Simulation summary

La2MgAg3Al4 (P-4m2)
functional: DFT-r2SCAN
unscreened plasma energy of free electrons: 4.46 eV
least unscreened plasma energy over polarisations: 3.77 eV
lowest plasmon: 11.84 eV
plasmonic quality −ε1/ε2 at 633 nm: 0.13
sunlight absorbed by an opaque piece: 40 %
daylight through a 10 nm film: 29 %

C$_{8}$H$_{10}$O$_{8}$ (P2$_{1}$/c, No. 14)
functional: r²SCAN+rVV10
distance to the next valence band: 0.00 eV

Co$_{5}$Ni$_{5}$Pt$_{2}$ (C2/m, No. 12)
functional: DFT-r2SCAN
magnetisation: 1.18 T
spin polarisation at Fermi level: -51 %

Rb$_{2}$MnO$_{3}$ (Cmcm, No. 63)
functional: r²SCAN+U shifted to the HSE06 gap
refractive index at 589 nm (along a): 1.88
refractive index at 589 nm (along b): 1.91
refractive index at 589 nm (along c): 2.04

In2S3 (Imm2)
functional: r²SCAN+rVV10
volume: 25.9 Å³ per atom
experiment: In2S3 (R-3c): volume = 21.83 Å³/atom (diffraction)

Rb$_{2}$NaZn$_{2}$H$_{5}$C$_{4}$O$_{14}$ (P2$_{1}$/c, No. 14)
functional: r²SCAN+rVV10
nearest neighbours (H–O): 0.99 Å
nearest neighbours (C–O): 1.27 Å
nearest neighbours (Zn–O): 1.99 Å
nearest neighbours (Na–O): 2.31 Å
nearest neighbours (Rb–O): 2.79 Å

CaAg3 (P63/mmc)
functional: DFT-r2SCAN
volume: 20.8 Å³ per atom

Rb$_{2}$PtAs$_{2}$S$_{6}$ (P-3, No. 147)
functional: DFT-HSE06
computed band gap: 1.63 eV

GaSn$_{5}$ (Cmmm, No. 65)
functional: DFT-r2SCAN
interband ε2 (3 eV): 7.8
interband ε2 (5 eV): 1.3

ZrAl$_{2}$Si (Cmcm, No. 63)
functional: DFT-r2SCAN
mean interband ε2 from 800 to 2500 nm: 32

Pd3Pt5 (P4/mmm)
functional: DFT-r2SCAN
interband ε2 (3 eV): 11
interband ε2 (5 eV): 4.3

ScNiRhPt (Pmmm, No. 47)
functional: DFT-r2SCAN
resistivity times mean free path along worst axis: 10.3 ×10⁻¹⁶ Ω m²
spin polarisation of current: -6 %